Computed values

With DFT (PBE), we obtain for a free-standing 2D crystal of rhombohedral WS2 (4 layers) (remark: doubtful) an ionization potential of 4.92 eV. Experimentally, WS2 (R3m) has an ionisation energy of 5.74 eV (film, 1 layer).

Calculations on O substituting for N (site 1 of 8) in SiGe5N8 (space group Pm) (1 in 16) with MACE-MPA-0+D3(BJ) (machine-learned potential) yield a substitution energy of -2.00 eV.

Calculations on the monoclinic Nb2Mo3(010) surface (space group C2/m) (13.5 Å film) with DFT (PBEsol) yield a work function of 4.53 eV.

Calculations on the cubic ScN(001) surface (4.5 Å film) with DFT (PBEsol) (remark: doubtful: it includes the strain energy of another functional's geometry) yield a surface energy of 1.36 J/m2.

With MACE-MPA-0+D3(BJ) (machine-learned potential), we obtain for tetragonal HfGeSn2O8 (space group I-4m2) a formation energy of -1.94 eV/atom.

Calculations on a neutral K vacancy (10-fold site) in K4CdP2 (space group R-3m) (28-atom cell) with DFT (PBE) yield a calculated widest gap near the Fermi level of 0.867 eV and a calculated gap between filled and empty levels of 0.000 eV.

Calculations on a neutral Sn monovacancy (site 2 of 4) in rhombohedral SnC (space group R3m) (32-atom cell) with DFT (PBEsol) yield a mean outward shift of the defect site's first shell of neighbours of 0.167 Å and a largest shift of a host atom of 0.227 Å.

Calculations on a neutral Ti antisite on the Al site (next to 8 Al, 3 Nb and 1 Ti) in monoclinic TiNbAl6 (space group C2/m) (24-atom cell) with DFT-LDA yield a density of states within about 0.4 eV of the Fermi level of 0.370 states/eV per atom.

With DFT-LDA, we obtain for a free-standing 2D crystal of trigonal ordered GaTe0.5Se0.5 (space group P3m1) (1 layer) (remark: doubtful) an ionization potential of 5.56 eV.

Calculations on HfO2 (space group P42/nmc) with HSE06@PBE yield a calculated band gap of 6.55 eV. Experiment gives HfO2 (amorphous) a band gap of 5.7 eV (electron energy loss spectroscopy).

With r2SCAN meta-GGA, we obtain for Bi substituting for S (site 4 of 5) in 15R-ZnS (space group R3m) (1 in 20) a substitution energy of 3.96 eV.

With DFT-LDA, we obtain for hexagonal Sc3Al (space group P6_3/mmc) a density of states within about 0.2 eV of the Fermi level of 1.599 states/eV per atom.

With DFT-LDA, we obtain for a neutral S monovacancy (next to 2 Nb and 1 W) in a sheet of NbWS4 (36-atom cell) a density of states within about 0.4 eV of the Fermi level of 0.457 states/eV per atom.

Calculations on rock-salt PbTe with SevenNet-l3i5 (machine-learned potential) yield a volume of 35.4 Å³/atom. When it is measured, the volume is 33.90 Å³/atom (diffraction).

Calculations on monoclinic ordered GeS0.2Te0.8 (space group Cm) with r2SCAN meta-GGA (remark: doubtful: it includes the strain energy of another functional's geometry) yield a formation energy of -0.03 eV/atom.

Calculations on Ag replacing Ir in monoclinic IrPtSi2 (space group P2_1/m) (1 in 8) with DFT (PBEsol) yield a lattice constant a of 5.437 Å, a lattice constant b of 3.575 Å, a lattice constant c of 6.012 Å, a mean distance from the doped site to its 10 nearest neighbours of 2.668 Å and a change in volume per atom of 0.645 %.

Calculations on a sheet of Sn2SSe3 (space group Pm) (2 layers) with PBE+D3(BJ) yield a calculated band gap of 0.69 eV.

Calculations on the hexagonal diamond Si(10-10) surface (13.3 Å film, hydrogen-capped) with DFT (PBE) yield a surface energy relative to the bulk and H2 molecules of 0.144 J/m².

With PET-OMat-S (machine-learned potential), we obtain for a neutral Co monovacancy in orthorhombic CoPt2NiAl4 (space group Amm2) (under +1.5% of biaxial strain in the (001) plane (on the ordered crystal's own axes), 32-atom cell, from the pure elements) a formation energy of 0.75 eV.

With DFT (PBE), we obtain for the trigonal PbSi2(11-20) surface (space group P3m1) (4.2 Å film) a mean distance to the nearest neighbour of 2.495 Å, a distance between the film's outermost nuclei of 2.983 Å and a shortest distance between two atoms of 2.301 Å.

With r2SCAN meta-GGA, we obtain for triclinic ordered Si0.5Ge0.5S2O6 (space group P-1) a formation energy of -1.53 eV/atom.

Calculations on H replacing N in rock-salt TiN (1 in 16) with DFT (PBEsol) yield a density of states within about 0.4 eV of the Fermi level of 0.408 states/eV per atom.

Calculations on monoclinic Al2In4N3P3 (space group Cm) with DFT (PBE) yield a density of states within about 0.4 eV of the Fermi level of 0.107 states/eV per atom and an energy of mixing from Al2NP and In2NP in the P3m1 structure of -10.60 meV/atom.

Calculations on the (0001) surface of α-quartz SiO2 (space group P3221) (5.5 Å film) with PET-OMat-S (machine-learned potential) yield a surface energy of 2.23 J/m2. When SiO2 (quartz, P3121) is measured, the mean surface energy is 0.78 J/m² (powder).

With PET-OMat-S (machine-learned potential), we obtain for Ti3Cr2MoN6 (space group P-6) a volume of 10.0 Å³/atom.

Calculations on a sheet of PbSnO2 (space group P4/nmm) (4 layers) with PBE0@PBE yield a calculated smallest direct gap of 2.894 eV.

With SevenNet-0 (machine-learned potential), we obtain for Cu5NiO8 (space group R-3m) a shear modulus (Hill average) of 21.01 GPa, a Young's modulus (Hill average) of 60.08 GPa, a highest zone-centre vibration of the computed cell of 521.3 cm⁻¹, an energy of mixing from Ni3O4 and Cu3O4 in the Fd-3m structure of -12.44 meV/atom, a Poisson's ratio (Hill average) of 0.430 and a longitudinal speed of sound in a polycrystal of 5.412 km/s.

Calculations on the tetragonal MoFePtNi(110) surface (space group P4mm) (5.7 Å film) with PET-OMat-S (machine-learned potential) yield a surface energy of 2.44 J/m2.

Calculations on rhombohedral ScAl (space group R-3m) with DFT (PBEsol) yield a density of states within about 0.4 eV of the Fermi level of 0.487 states/eV per atom, a Drude plasma energy (mean over directions) of 3.487 eV, a Drude plasma energy (in the basal plane) of 3.485 eV, a Drude plasma energy (along c) of 3.490 eV, a resistivity times mean free path, ρλ (mean over directions) of 20.01 10⁻¹⁶ Ω m² and a resistivity times mean free path, ρλ (in the basal plane) of 20.02 10⁻¹⁶ Ω m².

With DFT-LDA, we obtain for the tetragonal ordered CdS0.5Se0.5(110) surface (space group P4/mmm) (5.5 Å film) an electron affinity of 5.00 eV.

Calculations on Hg substituting for Li (site 1 of 2) in Li2TaNbO6 (space group R3) (1 in 8) with DFT (PBEsol) (remark: doubtful: it includes the strain energy of another functional's geometry) yield a substitution energy of 5.27 eV.

Calculations on Se replacing I in tetragonal Th2SbO2I (space group P4mm) (1 in 4) with PET-MAD-S 1.6 (machine-learned potential) yield a substitution energy of -0.19 eV.